DFT results

Within LDA, CoNiB2 (space group Amm2) (ε_biax = +1.5% in the (001) plane) is found to have an electronic DOS in a window of about ±0.2 eV centered on the Fermi energy of 0.527 states/eV per atom and an average Fermi velocity of 3.259 10⁵ m/s.
Measurements on Cu (Fm-3m) find a bulk modulus of 137.8 GPa. Within PET-OMat-S (machine-learned potential), Cu is found to have a bulk modulus B0 of 145 GPa.
Experiment gives SiC (β, cubic, F-43m) a formation enthalpy of -65.3 kJ/mol, or -0.338 eV/atom (298 K). 2H-SiC (space group P6_3mc) was studied in r²SCAN+rVV10 (remark: doubtful: it includes the strain energy of another functional's geometry), where its heat of formation equals -0.4 eV/atom.
Within MACE-MPA-0 (machine-learned potential), ordered Si2.5Ge0.5C2 (space group I-4m2) (remark: without LO-TO splitting) is found to have a highest Γ-point phonon frequency of 806 cm^-1.
Pb2HgI6 (space group P3m1) was studied in PBE+D3(BJ), where its volume per atom equals 40 Å^3/atom.
ordered Hf0.25Ti0.75Si0.5Ge0.5 (space group Pm) was studied in PBE, where its volume per atom equals 16 Å^3/atom.
Ag2PdO2 (space group Immm) (+1.5% shear strain between [010] and [001]) was studied in PBEsol, where its elastic strain energy equals -0.029 meV atom⁻¹ and its τ equals -0.021 GPa.
Zr2HfO6 (space group P-3m1) was studied in r2SCAN, where its heat of formation equals -3.7 eV/atom.
Within PBEsol, KHP2O6 (space group R32) (remark: doubtful) is found to have a hole effective mass (harmonic mean over directions) of 1.429 m_0.
When CrCl3 (R-3) is measured, the saturation moment per atom is 0.75 μB (rhombohedral low-temperature phase, in a saturating field, 2 K, magnetization). Within LDA+U, rhombohedral CrCl3 (space group R-3) is found to have a magnetization M of 0.0 μB/atom.
Within PBEsol, Pb2AlTaO6 (space group Fm-3m) (remark: doubtful; without LO-TO splitting) is found to have a highest Γ-point phonon frequency of 826 cm^-1.
Within PET-OMat-S (machine-learned potential), Ni3Cu4 (space group C2/m) (uniaxial strain ε = +1% along [010]) is found to have a volume per atom of 11 Å^3/atom.
Within GFN1-xTB (tight binding), GeSi2C3 (space group P63mc) (-2.4% biaxial strain in the (11-20) plane, other dimensions held) is found to have a calculated Eg^dir of 3.382 eV.
Mg3WO6 (space group R-3) was studied in PET-MAD-S 1.6+D3(BJ) (machine-learned potential), where its lowest q = 0 optical phonon frequency ν_opt (minus sign if imaginary) equals 106.2 cm^-1.
Within HSE06@PBE, Ba2BiTaS6 (space group Fm-3m) is found to have a calculated Eg of 2.1 eV.
Experiment gives LiSiNO (Pca21) a = 5.199, b = 6.389, c = 4.74 Å (on the paper's own axes). LiSiNO (space group Pca21) (-3.6% uniaxial strain along [010]) was studied in PBE, where its unit-cell edge length a equals 5.270 Å, its lattice parameter b equals 6.180 Å, its length of lattice vector c equals 4.813 Å, its ρ equals 2.756 g/cc, its ⟨dNN⟩ equals 1.713 Å and its shortest N–X distance (X in the first shell) equals 1.765 Å.